r2SCAN predicts that iridarsenite (IrAs2) (P21/c) has a lattice constant c of 6.191 Å and a cell angle β of 112.91 degrees. In experiments on it, a = 6.055, b = 6.072, c = 6.159 Å (powder, on the paper's own axes).

PBEsol gives trigonal SrGe2 a lattice constant c of 5.069 Å. When it is measured, a = 4.104, c = 5.165 Å (diffraction).

r2SCAN gives β-NbPt3 a lattice constant c of 9.340 Å and a cell angle β of 100.68 degrees.

PBE gives Sc2Co (I4/mcm, No. 140) a lattice constant c of 5.634 Å. Experimentally, it has a = 6.374, c = 5.616 Å (CuAl2 type).

r2SCAN predicts that delafossite AgInO2 (R-3m, No. 166) has a lattice constant c of 18.940 Å. In the lab, it shows a = 3.277, c = 18.887 Å (3-layer polytype, powder XRD).

PBEsol predicts that rutile TiO2 (P4_2/mnm, No. 136) has a lattice constant c of 2.938 Å. In experiments on it, a = 4.6, c = 2.94 Å (rutile type).

r2SCAN predicts that MgBr2 (P-3m1) has a lattice constant c of 6.537 Å. Experiment gives it a = 3.81, c = 6.26 Å (powder X-ray diffraction).

PBEsol gives Fe2BP3O12 (P63/m) a lattice constant c of 7.440 Å. Experiment gives Fe2BP3O12 (P63/m) a = 8.031, c = 7.409 Å (hexagonal).

r2SCAN gives Pt2Si (I4/mmm) a lattice constant c of 5.949 Å. In experiments on it, a = 3.933, c = 5.91 Å.

r2SCAN predicts that jalpaite Ag3CuS2 has a lattice constant c of 11.994 Å. Measurements on Ag3CuS2 (I41/amd) find a = 8.648, c = 11.788 Å (tetragonal jalpaite, powder, 300 K, diffraction).

PBE predicts that calcite-type VBO3 (R-3c) has a lattice constant c of 14.663 Å. As measured, it has a = 4.573, c = 14.32 Å (diffraction).

PBEsol gives C11b WSi2 a lattice constant c of 7.816 Å. Measurements on it find a = 3.212, c = 7.88 Å (tetragonal).